We ran PET-OMAD-S (machine-learned potential) on ordered InP0.25As0.25Sb0.5 in Aem2 and found that its atomic volume is 30 Å³/atom.
When HfV2SiC4 in P3m1 (at 16 GPa) is calculated with r2SCAN meta-GGA, the atomic volume is 11 Å³/atom.
When Ni3Sn in I4/mmm is calculated with OFR2, the atomic volume is 12 Å³/atom. Measurements on Ni3Sn (Fm-3m) find a volume of 13.37 Å³/atom (diffraction).
When Hf4MoSi3C8 in P3m1 is calculated with PET-OMat-S (machine-learned potential), the atomic volume is 14 Å³/atom.
When Mg4Cd3Se5Te2 in R3m is calculated with SevenNet-l3i5 (machine-learned potential), the atomic volume is 24 Å³/atom.
We ran r2SCAN+D3(BJ) on BiHBrI in P3m1 and found that its atomic volume is 26 Å³/atom.
We ran rMS-RPBEl on NbCrN in P4/nmm and found that its atomic volume is 11 Å³/atom. When it is measured, the volume is 11.36 Å³/atom (diffraction).
We ran HSE06 hybrid DFT on La2NiO4 in I4/mmm and found that its atomic volume is 13 Å³/atom. In experiments on La2NiO4 (I4/mmm), the volume is 13.52 Å³/atom (diffraction).